{"formula": "tetragonal ordered CsTa0.25Nb0.75N2", "sg": "P-4, No. 81", "xc": "PBEsol", "conduction-band effective mass [m₀]": 0.43}
{"formula": "β-Sn", "sg": "I41/amd", "case": "+2.25% shear strain between [110] and [001]", "xc": "revTPSS", "theoretical band-gap energy [eV]": 0.00, "observed": "unstrained Sn (I41/amd): band gap = 0 eV (a metal, no gap)"}
{"formula": "trigonal ordered HfS0.4Se1.2Te0.4", "sg": "P3m1, No. 156", "case": "under biaxial strain of -1.2% in the (0001) plane", "xc": "rev-vdW-DF2", "near-Fermi-level density of states (DOS, window half-width ≈ 0.4 eV) [states/eV per atom]": 0.214, "strain energy [meV atom⁻¹]": 2.975, "average in-plane normal stress (+ tensile, − compressive) [GPa]": -1.461}
{"formula": "tetragonal Cs2TeO2F4", "sg": "I4/mmm, No. 139", "case": "pressure: 2 GPa", "xc": "HSE06", "remark": "doubtful: two programs disagree under PBEsol", "average volume per atom [A^3/atom]": 20.2}
{"formula": "orthorhombic ordered AlAs0.8Sb0.2", "sg": "Imm2, No. 44", "xc": "PET-MAD-S 1.6 (machine-learned potential)", "modulus of rigidity (Hill average) [GPa]": 37.10, "aggregate Young's modulus Y (VRH) [GPa]": 93.11, "VRH Poisson's ratio": 0.255, "empirically estimated Vickers hardness [GPa]": 5.602, "speed of sound (longitudinal, polycrystalline) [km/s]": 5.429, "polycrystalline shear wave velocity [km/s]": 3.114}
{"formula": "Tl4MnPbF12", "sg": "R-3m", "case": "at 6 GPa", "xc": "PBEsol", "reciprocal of the direction-averaged inverse hole effective mass [m₀]": 1.648, "largest atomic spin magnetic moment [μ_B]": 2.628}
{"formula": "Cu3Au-type PdCu3", "case": "uniaxial strain ε = -1.5% along [110]", "xc": "OFR2", "strain energy [meV atom⁻¹]": 2.001, "longitudinal stress in uniaxial tension (+) or compression (−) [GPa]": -2.655}
{"formula": "Pb7S5Se2", "sg": "R-3m", "case": "at 6 GPa", "xc": "r2SCAN", "relative volume change [%]": -8.486}
{"formula": "tetragonal AgCuBi", "sg": "I4/mmm, No. 139", "xc": "PET-MAD-S 1.6 (machine-learned potential)", "elastic constant C44 [GPa]": 14.93, "VRH Poisson's ratio": 0.384, "speed of sound (longitudinal, polycrystalline) [km/s]": 3.056, "polycrystalline shear wave velocity [km/s]": 1.326, "Debye temperature from elastic constants [K]": 163.9}
{"formula": "orthorhombic BN", "sg": "Fmm2, No. 42", "case": "applied [100]–[010] shear of +1.5%", "xc": "HSE06+BSE", "remark": "doubtful: the k-points may have missed a band edge, or a crossing of bands", "binding energy Eb of the lowest-energy direct exciton [eV]": 0.733, "observed": "unstrained BN (hBN, P63/mmc): exciton binding energy = 149 meV, or 0.149 eV (single crystal, optical absorption and cathodoluminescence)"}
{"formula": "87R-SiC", "sg": "R3m, No. 160", "case": "uniaxial strain ε = +0.75% along [1-100]", "xc": "HSE06", "theoretical band-gap energy [eV]": 2.84, "observed": "unstrained SiC (6H, P63mc): band gap = 3.02 eV (298 K)"}
{"formula": "rhombohedral BaCa2Ag2Ga2", "sg": "R-3m, No. 166", "xc": "rSCAN", "remark": "doubtful: it includes the strain energy of another functional's geometry", "ΔHf [eV per atom]": -0.35}
{"formula": "trigonal Zn2Al2Te5", "sg": "P-3m1, No. 164", "xc": "PBEsol+D3", "remark": "doubtful: it includes the strain energy of another functional's geometry", "ΔHf [eV per atom]": -0.25}
{"formula": "monoclinic BaRuO3", "sg": "P2_1/m, No. 11", "case": "with the lattice vectors of SrRuO3", "xc": "r2SCAN", "modulus of rigidity (Hill average) [GPa]": 72.70, "aggregate Young's modulus Y (VRH) [GPa]": 194.3, "VRH Poisson's ratio": 0.336, "speed of sound (longitudinal, polycrystalline) [km/s]": 6.233, "polycrystalline shear wave velocity [km/s]": 3.095}
{"formula": "rhombohedral CoCrH6", "sg": "R-3, No. 148", "xc": "LDA", "total magnetic moment per atom [μ_B/atom]": 0.38}
{"formula": "monoclinic SrFeAl2", "sg": "P2_1/m, No. 11", "xc": "r2SCAN+rVV10", "total magnetic moment per atom [μ_B/atom]": 0.00}
{"formula": "tetragonal SiO2", "sg": "I4_1/amd, No. 141", "case": "initial structure: anatase", "xc": "MACE-MPA-0+D3(BJ) (machine-learned potential)", "average volume per atom [A^3/atom]": 8.8, "observed": "SiO2 (P3221): volume = 12.55 Å³/atom (diffraction)"}
{"formula": "rhombohedral Sc3Fe2Cu6Ni", "sg": "R-3m, No. 166", "xc": "PBEsol", "density [g/cm3]": 6.953, "avg. NN distance rNN [Å]": 2.511, "lattice parameter a [Å]": 4.816, "c lattice constant [Å]": 24.49, "mean Cu-site bond distance (CN = 7) [Å]": 2.435}
{"formula": "hexagonal Mo3Ru2Ni", "sg": "P-6m2, No. 187", "xc": "vdW-DF-C09", "remark": "doubtful: it includes the strain energy of another functional's geometry", "ΔHf [eV per atom]": 0.09}
{"formula": "orthorhombic ZnSiN2", "sg": "Pna2_1, No. 33", "xc": "HSE06", "theoretical band-gap energy [eV]": 4.83}
{"formula": "tetragonal ordered Rb0.5Na0.5BaP", "sg": "P-4m2, No. 115", "xc": "PET-OMat-S (machine-learned potential)", "ΔHf [eV per atom]": -0.66}
{"formula": "rhombohedral Fe3NiS6", "sg": "R-3, No. 148", "xc": "LDA", "remark": "doubtful: it includes the strain energy of another functional's geometry", "ΔHf [eV per atom]": -0.60}
{"formula": "trigonal CdS", "sg": "P3m1, No. 156", "xc": "r2SCAN", "conduction-band effective mass [m₀]": 0.15, "observed": "CdS (wurtzite, P63mc): electron mass = 0.21 m_e (300 K)"}
{"formula": "rhombohedral CB4Cl6O", "sg": "R3m, No. 160", "case": "applied [0001]–[11-20] shear of +1.5%", "xc": "rVV10", "theoretical smallest direct gap [eV]": 3.992}
{"formula": "rhombohedral RbIBr6", "sg": "R-3m, No. 166", "xc": "HLE16", "reciprocal of the direction-averaged inverse hole effective mass [m₀]": 0.220, "median ħω of optical transitions [eV]": 1.327}
{"formula": "Al6NP4As", "sg": "P3m1", "xc": "PBEsol", "onset energy of strong light absorption (abs. coeff. 10/μm) [eV]": 3.202, "optical reflectivity at a wavelength of 589 nm [%]": 28.69, "index of refraction n for 589 nm light": 3.300, "k (589 nm)": 0.145, "index of refraction n for 193 nm light": 1.512, "k (193 nm)": 2.697}
{"formula": "Ca2CdZnSe4", "sg": "Amm2", "xc": "r2SCAN", "density [g/cm3]": 3.932, "avg. NN distance rNN [Å]": 2.615}
{"formula": "BaCr2As2O8", "sg": "P1", "xc": "r2SCAN", "largest atomic spin magnetic moment [μ_B]": 3.710}
{"formula": "Na2AlH5", "sg": "P4/mmm", "case": "+3.6% biaxial strain in the (110) plane", "xc": "LDA", "theoretical smallest direct gap [eV]": 1.607}
{"formula": "hexagonal PdCu6Ge", "sg": "P-6m2, No. 187", "xc": "HSE06", "near-Fermi-level density of states (DOS, window half-width ≈ 0.2 eV) [states/eV per atom]": 0.209}
{"formula": "rhombohedral Al5N2P2Sb", "sg": "R3m, No. 160", "case": "with the lattice vectors of Ga5N2P2Sb", "xc": "mBEEF", "remark": "doubtful", "near-Fermi-level density of states (DOS, window half-width ≈ 0.2 eV) [states/eV per atom]": 0.160}
{"formula": "Rb3NbSe3Te", "sg": "Cc", "xc": "HSE06", "ΔHf [eV per atom]": -1.16}